{"formula": "manganese iridium platinum telluride (Mn5Ir2PtTe2)", "sg": "P4/nmm, no. 129", "xc": "r²SCAN", "density [g/cm³]": 9.46, "cohesive energy [eV/atom]": 4.58, "states at Fermi level [per eV per atom]": 0.36}
{"formula": "3R-CuCrO2", "xc": "GGA-PBEsol", "width W of the frontier d bands [eV]": 1.18, "strongest hopping in the frontier d bands [eV]": 0.138, "spread of the frontier d orbitals' levels [eV]": 0.03}
{"formula": "Ba3SiO5", "sg": "I4/mcm, no. 140", "xc": "r²SCAN", "density [g/cm³]": 5.75, "energy above competing phases [meV/atom]": -5, "cohesive energy [eV/atom]": 5.93}
{"formula": "barium cobalt sulfide (BaCoS2)", "sg": "Pmmn, no. 59", "xc": "r²SCAN", "smallest cell that fits Ni(001) within 2% [Å²]": 230, "strain at the best simple match to Ni(001) [%]": 14.8}
{"formula": "manganese iron platinum nitride (MnFe6PtN2)", "sg": "I4/mmm, no. 139", "xc": "r²SCAN", "energy of formation [eV/atom]": -0.2}
{"formula": "calcium magnesium iron arsenide (CaMgFeAs2)", "sg": "P3m1, no. 156", "xc": "r²SCAN", "largest atomic moment [μB]": 3.23, "magnetisation [T]": 0.00, "lead of parallel spins over the best other order [meV per magnetic atom]": -129.3}
{"formula": "SrZn(CO3)2", "sg": "P-4n2, no. 118", "xc": "HSE06", "computed least direct gap [eV]": 5.55}
{"formula": "ZrNiAl-type HfRuP", "xc": "r²SCAN", "density [g/cm³]": 11.55, "cohesive energy [eV/atom]": 6.49, "states at Fermi level [per eV per atom]": 0.699}
{"formula": "hafnium osmium phosphide (HfOsP)", "sg": "P-62m, no. 189", "case": "wavelength: 633, thickness: 10", "xc": "r2SCAN, from the optical spectrum", "plasma energy of the free electrons [eV]": 3.24}
{"formula": "CmNiSnH2", "sg": "P63/mmc, no. 194", "xc": "GGA-PBEsol", "energy to lift an f electron into the empty bands, in the Hubbard-I limit [eV]": 3.7}
{"formula": "KCuCoS2", "sg": "I-4m2", "xc": "r²SCAN", "volume [Å³/atom]": 20}
{"formula": "cobalt iron oxide (CoFeO3)", "sg": "R3c, no. 161", "xc": "r2SCAN+U", "energy of formation [eV/atom]": -1.4}
{"formula": "V2SiO4", "sg": "Fd-3m, no. 227", "xc": "r²SCAN", "energy of formation [eV/atom]": -2.6}
{"formula": "iron fluoride (FeF3)", "sg": "P-62c, no. 190", "xc": "r2SCAN+U", "net moment [μB/atom]": 0.0}
{"formula": "scandium nitride (Sc2N)", "sg": "R-3m, no. 166", "xc": "r²SCAN", "computed band gap [eV]": 0.0}
{"formula": "Ag6Mo2O7IF3", "sg": "P3m1", "xc": "HSE06", "computed least direct gap [eV]": 3.45}
{"formula": "lithium manganese oxide (LiMn2O4)", "sg": "I41/amd, no. 141", "xc": "r²SCAN", "strain at the best match to Fe(001) that keeps its symmetry [%]": 2.8, "smallest cell that fits Fe(001) within 2% [Å²]": 140, "strain at the best simple match to Fe(001) that keeps its symmetry [%]": 2.8, "strain at the best simple match to Fe(001) [%]": 2.8}
{"formula": "NiCrO3", "sg": "R32", "xc": "r2SCAN+U", "volume [Å³/atom]": 10}
{"formula": "Co2B", "sg": "I4/mcm", "xc": "r²SCAN", "largest atomic moment [μB]": 1.43, "size of the spin polarisation at Fermi level [%]": 47, "lead of parallel spins over the best other order [meV per magnetic atom]": 46, "observed": "ordered moment = 0.8 μB (tetragonal CuAl2-type, for Co)"}
{"formula": "Ca9Sb2As4O2", "sg": "I4/m", "xc": "r²SCAN", "net moment [μB/atom]": 0.0}
{"formula": "barium lanthanum iron oxide (BaLaFe2O6)", "sg": "Fm-3m, no. 225", "xc": "r²SCAN", "strain at the best simple match to Ni(111) that keeps its symmetry [%]": 11.3}
{"formula": "manganese cobalt beryllium silicide (Mn2Co13Be3Si2)", "sg": "I4/mmm, no. 139", "xc": "r²SCAN", "net moment [μB/atom]": 1.2}
{"formula": "ThMnSiO", "sg": "P4/nmm", "xc": "r²SCAN", "computed band gap [eV]": 0.0}
{"formula": "barium iron oxide (BaFe2O4)", "sg": "P6322, no. 182", "xc": "r²SCAN", "volume [Å³/atom]": 16, "observed": "BaFe2O4 (Cmc21): volume = 15.47 Å³/atom (diffraction)"}